crystal	symmetry	system	method	remark	calculated smallest direct gap [eV]	measured
marcasite-type FeP2	-	(010) slab, film 11.3 angstroms in thickness	r2SCAN+rVV10	doubtful	0.545	-
β-Li3Sb	-	(110) slab, film 4.6 angstroms in thickness	TPSS	-	0.741	Li3Sb (Fm-3m): smallest direct gap 3.1 eV (film, optical)
A-type Y2O3	P-3m1	(11-20) surface, 5.5 Å film	HSE06@PBE	-	3.756	bulk Y2O3 (Ia-3): band gap 5.6 eV (approximate)
rhombohedral Li2 Nb1 O6 Ta1	R-3, no. 148	(11-20) slab, film 10.3 angstroms in thickness	HSE06@PBE	-	5.056	-
BeSiP2	-	(11-20) film, about 11 Å thick (on the ordered crystal's own axes)	HSE03	-	1.379	-
rock-salt SrS	Fm-3m	(110) surface, 12.8 Å film	HSE06 hybrid DFT	-	3.022	bulk SrS (NaCl type, Fm-3m): smallest direct gap 4.83 eV (single crystal, 2 K, direct gap at X point)
trigonal Cd1 Se1 Te1 Zn1	P3m1, no. 156	(11-20) slab, film 6.4 angstroms in thickness	DFT (PBE)	-	1.897	-
HfS2	I-42d	-	DFT-LDA	-	2.477	-